14H-CdI2: calculated and measured properties

Lattice constant c
- calculated, PBE+D3(BJ): 47.66 Å
- expt.: 47.86 Å (diffraction)
- expt.: 54.68 Å (diffraction)
- expt.: 47.84 Å (diffraction)
- expt.: 47.845 Å (diffraction)

Volume
- calculated, PBE+D3(BJ): 35.41 Å³/atom
- calculated, PET-OMat-S+D3(BJ) (machine-learned potential): 35.74 Å³/atom
- expt.: 35.48 Å³/atom (diffraction)
- expt.: 35.47 Å³/atom (diffraction)

Lattice constant a
- calculated, PBE+D3(BJ): 4.245 Å
- expt.: 4.24 Å (diffraction)